Computed values

With PBEsol, we obtain for Zr<sub>3</sub>Mo<sub>3</sub>GaSn (R3) (at p = 6 GPa) a cell volume per atom of 17.3 A^3/atom.
As measured, Ni2TlS2 (I4/mmm) has a volume of 18.36 Å³/atom (diffraction). With PET-OMat-S (machine-learned potential), we obtain for Ni<sub>2</sub>TlS<sub>2</sub> (I4/mmm) a cell volume per atom of 18.6 A^3/atom.
With SCAN, we obtain for LaScF<sub>6</sub> (P2/m) a cell volume per atom of 14.7 A^3/atom.
Calculations on HfGeSi2O8 (I-4m2) with PBEsol yield a cell volume per atom of 10.1 A^3/atom.
Calculations on ordered In<sub>0.8</sub>Al<sub>0.2</sub>P<sub>0.4</sub>Sb<sub>0.6</sub> (R3m) (+1.5% (0001) biaxial strain) with MACE-MPA-0 (machine-learned potential) yield a cell volume per atom of 31.2 A^3/atom.
In experiments on unstrained GeO2 (P42/mnm), the volume is 9.21 Å³/atom (diffraction). Calculations on tetragonal germanium dioxide (uniaxial strain ε = -0.8% along [100]) with PET-MAD-S 1.6 (machine-learned potential) yield a cell volume per atom of 9.3 A^3/atom.
In the lab, Be2C (Fm-3m) shows a volume of 6.77 Å³/atom (diffraction). Calculations on Be2C (Fm-3m) with CHGNet 0.3.0 (machine-learned potential) yield a cell volume per atom of 6.8 A^3/atom.
Calculations on Mo<sub>3</sub>Re<sub>7</sub> (P3m1) (at p = 7.5 GPa) with SevenNet-l3i5 (machine-learned potential) yield a cell volume per atom of 15.1 A^3/atom.
With PBE, we obtain for Ba2TiTaO6 (P4/mmm) (at 12 GPa) a cell volume per atom of 12.8 A^3/atom.
With PBEsol, we obtain for NiAl<sub>2</sub> (P-3m1) a cell volume per atom of 13.5 A^3/atom.
Calculations on ordered Zr<sub>0.5</sub>Hf<sub>0.5</sub>Si (P2<sub>1</sub>/m) with PET-OMat-S (machine-learned potential) yield a cell volume per atom of 17.4 A^3/atom.
With PET-OMat-S (machine-learned potential), we obtain for Cd<sub>2</sub>MnTe<sub>3</sub> (Cm) (uniaxial strain ε = +1% along [010]) a cell volume per atom of 34.9 A^3/atom.